First-principles data

compound; space group; system; method; remark; result; experimental value
LiGd2Ge2Si; Pnnm; -; PBE+U; -; calculated k-mesh bandgap (can be wider than the actual bandgap, values under 0.1 eV given as 0) 0.00 eV; -
MgZnAsCl; P3m1; at a pressure of 3 GPa; DFT-LDA; -; volume per atom 21.2 A^3/atom; -
Mg2SnSe6O; -; 2D sheet; r²SCAN+D3(BJ); doubtful: it includes the strain energy of another functional's geometry; formation energy -0.52 eV per atom; -
wurtzite magnesium selenide; P63mc; -; DFT (PBEsol); -; volume per atom 26.1 A^3/atom; -
carobbiite (potassium fluoride); -; +1% uniaxial deformation along [111]; DFT (PBEsol); -; "cell length a 5.316 angstrom; D_calc 2.569 g/cm3; mean NN distance 2.658 angstrom; minimum first-shell coordination distance d_min of F 2.658 angstrom; maximum first-shell bond length around fluorine 2.658 angstrom; mean ε_trans -0.323 %"; "unstrained KF (Fm-3m): a = 5.34 Å (298 K); unstrained KF (NaCl type, Fm-3m): density 2.48 g/cm³ (293 K)"
CdBiSbTe4; -; 2D sheet; hybrid DFT (HSE06); -; calculated direct band gap 1.236 eV; -
ScGaN2; I41/amd; -; DFT (PBEsol); -; formation energy -1.09 eV per atom; -
B2 CoFe; -; -; DFT (r2SCAN); -; net magnetic moment μ 2.39 μB per atom; saturation moment per atom 2.42 μB (ordered alloy)